Calculated properties

HSE06, as a correction to r2SCAN+rVV10 predicts that the (001) surface plane of Rb4AsBr3 in P2_1 (remark: from the mean of two faces 0.6 eV apart; about 0.4 eV more on a face of like energy) has an E_vac − E_VBM (HSE06) of 2.46 eV and an EA (HSE06) of 1.13 eV. r²SCAN predicts that YAl4 in Imma has a D_calc of 3.47 g/cc, an energy relative to competing phases of 17 meV per atom, a cohesive energy of 4.06 eV/atom and a total DOS at the Fermi energy of 0.26 per eV per atom. r²SCAN gives the (001) surface plane of Ti4NbOs in C2/m a WF of 3.59 eV. an estimate of Ce³⁺'s light (PBEsol ΔSCF and a learned potential's force constants) predicts that Cs3Y2I9 in R-3c has a predicted Stokes shift ΔS of the Ce³⁺ activator of 0.32 eV and an estimated bandwidth of each component of the Ce³⁺ emission doublet at 300 K of 215 meV. r²SCAN predicts that the (001) surface plane of BaNb2O3 in I4/mmm has a WF of 1.95 eV. r2SCAN+rVV10 gives Rb2HgCd2Te4 in I222 a D_calc of 5.65 g/cc, an energy relative to competing phases of 12 meV per atom and a cohesive energy of 2.41 eV/atom. r²SCAN predicts that orthorhombic TiNiSi in Pnma (slab: large) has a hydrogen adsorption energy calculated with the r²SCAN functional of -1.02 eV, a nitrogen adsorption energy calculated with the r²SCAN functional of -1.98 eV and a r2SCAN adsorption energy of H relative to that of N of 0.96 eV. r²SCAN predicts that Co8Mn7CrS16 in P-4 has a V/N of 19.4 Å³ per atom. r²SCAN gives Ca5Al6O14 in Cmc2_1 a formation energy per atom of -3.31 eV/atom. r²SCAN gives Rb2HfO3 in Cmcm a V/N of 19.3 Å³ per atom. DD-RSH-CAM with spin-orbit coupling predicts that CdIn2GeN4 in I-42m has a calculated difference between the lowest direct and fundamental band gaps (E_dir − Eg) in DD-RSH-CAM of 0.00 eV. r2SCAN+rVV10 gives Sc16O15 in R-3m a magnetic moment per atom of 0.00 μB per atom.